Calculated properties

With AM05, we obtain for O2SSeSr2 in R3m an E_form of -1.77 eV atom⁻¹. Calculations on As2In5N3 in I-4m2 with PET-OMat-S (machine-learned potential) yield a second-order elastic constant C44 of 34.42 GPa, a Poisson's ratio (Hill) of 0.344, an empirical-model Hv of 4.169 GPa, a v_L (polycrystal) of 4.359 km/s, a transverse elastic wave velocity in the polycrystal of 2.124 km/s and a Debye temperature derived from elastic moduli of 258.4 K. With HSE06@PBE, we obtain for hexagonal soda ash a theoretical min. direct gap of 5.178 eV. With LDA, we obtain for hcp copper (+1.5% equibiaxial strain in (10-10)) a cell volume per atom of 11.0 Å³/atom. In experiments on unstrained Cu (Fm-3m), the volume is 11.49 Å³/atom (180 K, diffraction).